Volume: calculated and measured

BaFe2(P2O7)2 (P-1): calculated: HSE06 13.67 Å³/atom; r2SCAN+U 13.52 Å³/atom | experiment: 13.36 Å³/atom (295 K, diffraction)
GdOs2 (P63/mmc): calculated: PBEsol 17.68 Å³/atom; MACE-MPA-0 (machine-learned potential) 18.3 Å³/atom; r2SCAN 18.09 Å³/atom; PBE 18.31 Å³/atom | experiment: 18.05 Å³/atom (diffraction)
TaRhSi (Pnma): calculated: r2SCAN 14.49 Å³/atom; PBEsol 14.34 Å³/atom; PBE 14.75 Å³/atom; r2SCAN+rVV10 14.39 Å³/atom; PET-OMat-S (machine-learned potential) 14.75 Å³/atom; r2SCAN+D3(BJ) 14.3 Å³/atom | experiment: 14.51 Å³/atom (diffraction)
C14H18CdO12S2 (P-1): calculated: r2SCAN+rVV10 9.3 Å³/atom | experiment: 9.94 Å³/atom (295 K, diffraction)
Ca3Ge2As4 (P21/c): calculated: r2SCAN 24.61 Å³/atom; r2SCAN+rVV10 24.27 Å³/atom | experiment: 24.41 Å³/atom (diffraction)
ReCoB (Pnma): calculated: PBE 9.99 Å³/atom; r2SCAN 9.78 Å³/atom; PBEsol 9.72 Å³/atom; SevenNet-l3i5 (machine-learned potential) 10.04 Å³/atom | experiment: 9.94 Å³/atom (diffraction)
Rb2SbCl6 (Fm-3m): calculated: r2SCAN 29.57 Å³/atom; PET-OMAD-S (machine-learned potential) 28.76 Å³/atom; r2SCAN+rVV10 28.19 Å³/atom; PBEsol 28.44 Å³/atom; PET-OMat-S (machine-learned potential) 31.98 Å³/atom | experiment: 28.96 Å³/atom (293 K, diffraction)
C3H6BrLiN2 (P21/c): calculated: r2SCAN+rVV10 11.63 Å³/atom | experiment: 12.48 Å³/atom (200 K, diffraction)
Na2BO2(OH) (Pnma): calculated: r2SCAN 10.42 Å³/atom; the RPA on the volume (on PBEsol's orbitals) 10.59 Å³/atom | experiment: 10.67 Å³/atom (diffraction)
BiNi2BP2O10 (P21/m): calculated: r2SCAN+U 10.77 Å³/atom | experiment: 10.81 Å³/atom (293 K, diffraction)
C5H11Cl3GaN (P-1): calculated: r2SCAN+rVV10 11.53 Å³/atom | experiment: 12.06 Å³/atom (123 K, diffraction)
CeHg (Pm-3m): calculated: PET-OMat-S (machine-learned potential) 30.27 Å³/atom; SOGGA 25.85 Å³/atom; MACE-MPA-0 (machine-learned potential) 28.22 Å³/atom; r2SCAN 27.59 Å³/atom; PBEsol 26.28 Å³/atom | experiment: 27.61 Å³/atom (diffraction)
C3H8ON2 (P21212): calculated: r2SCAN+rVV10 8.01 Å³/atom | experiment: 8.71 Å³/atom (100 K, diffraction)
CaP2O6 (Cc): calculated: r2SCAN 12.82 Å³/atom | experiment: 12.78 Å³/atom (273 K, diffraction)
C8H8O4F2 (P-1): calculated: r2SCAN+rVV10 8.92 Å³/atom | experiment: 9.92 Å³/atom (301 K, diffraction)
C14 TiZn2 (P63/mmc): calculated: LDA 13.91 Å³/atom; PET-OMat-S (machine-learned potential) 15.2 Å³/atom; PET-OMAD-S (machine-learned potential) 14.35 Å³/atom; PBEsol 14.4 Å³/atom; MACE-MPA-0 (machine-learned potential) 15.13 Å³/atom; PBE 15.12 Å³/atom; BLYP 15.34 Å³/atom; r2SCAN 14.76 Å³/atom | experiment: 15.19 Å³/atom (diffraction)